## Al₂BeSiN₄ (space group Pc)
DFT-r2SCAN results
shear modulus: 151 GPa
modulus of elasticity in tension: 370 GPa

## Co₄MnGe₆ (space group I-42m), pH: 7
a Pourbaix diagram (r2SCAN, with tabulated energies of ions and oxides) results
aqueous decomposition free energy ΔG_pbx at 1.23 V and pH 7: 4.36 eV atom⁻¹
proportion of atoms other than O and H forming aqueous or gaseous species at 1.23 V and pH 7: 54 %
PBR based on oxygen-containing solid products (pH 7, 1.23 V): 0.9